- wurtzite MgTe (space group P63mc), interstitial F: r²SCAN+rVV10 (remark: may include the filling of a band, with the framework broken) binding energy for single-F insertion 2.79 eV
- BTGS (Ba₃Ga₃TaSi₂O₁₄) (space group #150): r²SCAN volume 14 Å³ per atom [experiment: volume = 14.17 Å³/atom (298 K, diffraction)]
- distorted infinite-layer CaFeO₂: r²SCAN+U+rVV10 maximum atomic magnetic moment μ_max 3.34 μ_B, saturation magnetisation μ_0M_s 0.00 T, energy change from FM to the most stable non-FM ordering -98 meV per magnetic atom
- SrGa₂Sb₂O₇ (space group #155), (0001) slab: r²SCAN+rVV10 (remark: may be polar) surface formation energy 1.9 J/m2
- SrPbLa₈Si₆O₂₆ (space group #143): r²SCAN volume 14 Å³ per atom
- Mn5SnCl12 (space group C2/m): r²SCAN+U+rVV10 (remark: the magnetic order is undecided) total magnetic moment per atom 0.3 Bohr magnetons per atom
- FeVO4 (space group Cc): r²SCAN maximum atomic magnetic moment μ_max 3.69 μ_B, saturation magnetisation μ_0M_s 0.00 T, energy change from FM to the most stable non-FM ordering -181 meV per magnetic atom [experiment: FeVO4 (P-1): ordered moment = 4.51 μB (for Fe, the largest of three sites, along the ellipse's major axis, at 2 K, by neutron diffraction)]
- Cu₁₆Mg₈Sn₇RuTe₃₂ (space group #121): r²SCAN+rVV10 total magnetic moment per atom 0.0 Bohr magnetons per atom
- Mg2TeSe (space group R3m): r²SCAN+rVV10 flatness of the Wulff polyhedron 1, Wulff-averaged surface energy 0.499 J/m2, sphericity of the equilibrium crystal shape 0.90
- Na₁₅TlPt₈H₁₆F₆₄ (space group #5): r²SCAN mass density 4.55 g/cm3, formation energy with respect to competing phases 6 meV per atom, E_coh 3.60 eV per atom
- ordered CdSn₀.₅Si₀.₅P₂ (space group #82), Na on the Cd site: the study of a defect (r²SCAN, along one configuration coordinate) Huang–Rhys parameter S of the defect center 11.7, RT width of the acceptor PL band 0.33 eV
- YSc₃O₆ (space group #11): r²SCAN total magnetic moment per atom 0.0 Bohr magnetons per atom